Simulation summary

1. CrMoO6 (space group P4mm): SevenNet-0 (machine-learned potential) volume 15 Å³/atom
2. rocksalt LaN (space group Fm-3m), +3% shear, axes [110] and [001]: PET-OMat-S (machine-learned potential) energy relative to the unstrained cell 3.548 meV/atom, shear stress 2.013 GPa
3. AlAuTe2 (space group P3m1): BLYP density of states within about 0.2 eV of the Fermi level 0.213 states/eV per atom, mean Fermi velocity 2.872 10⁵ m/s
4. MoRu6W (space group P-6m2): GGA-PBE density of states within about 0.2 eV of the Fermi level 1.052 states/eV per atom
5. CdLa2P2Te (space group P-6m2): PET-OMat-S (machine-learned potential) volume 35 Å³/atom
6. ClH (space group I4mm), under an applied pressure of 2 GPa: r²SCAN+D3(BJ) (remark: doubtful) volume 16 Å³/atom [lab value: ClH (Cmc21) at ambient pressure: volume 19.77 Å³/atom (diffraction)]
7. GaHgInSe4 (space group Aem2), under an applied pressure of 2 GPa: GGA-PBEsol lattice constant a 7.945 Å, lattice constant b 7.859 Å, lattice constant c 11.30 Å, density 6.597 g/cm³, mean distance to the nearest neighbour 2.478 Å, shortest distance from Se to its first shell of neighbours 2.389 Å
8. Hg3Cd3SeTe5 (space group P3m1): Stillinger-Weber (force field) volume 33 Å³/atom
9. TiSiO4 (space group Cmmm), -2% biaxial strain in the (001) plane: GGA-PBEsol volume 9 Å³/atom
10. HfPtS4 (space group P2/m), +3% strain applied along the [100] axis: optB88-vdW electron effective mass 0.44 m_e
11. CuAu-type GaInP2: MACE-MPA-0 (machine-learned potential) volume 24 Å³/atom
12. CoNi2RuSi8 (space group R3m), under an applied pressure of 6 GPa: r²SCAN density of states within about 0.4 eV of the Fermi level 0.230 states/eV per atom
13. fcc Sn, +1.2% strain applied along the [111] axis: PET-MAD-S 1.6 (machine-learned potential) volume 27 Å³/atom [lab value: unstrained Sn (I41/amd): volume 27.05 Å³/atom (diffraction)]
14. Hf2ZrSnO8 (space group P1), +1.6% uniaxial strain along [001]: PET-OMat-S (machine-learned potential) energy relative to the unstrained cell 1.888 meV/atom, uniaxial stress, positive in tension 3.060 GPa
15. CNbSiV (space group R3m): GGA-PBEsol formation energy -0.5 eV/atom
16. Al2AsGa2P3 (space group Pm), [100] axis strained by +1.6%, remaining dimensions unchanged: r²SCAN+D4 hole mass (harmonic mean over directions) 0.319 m_e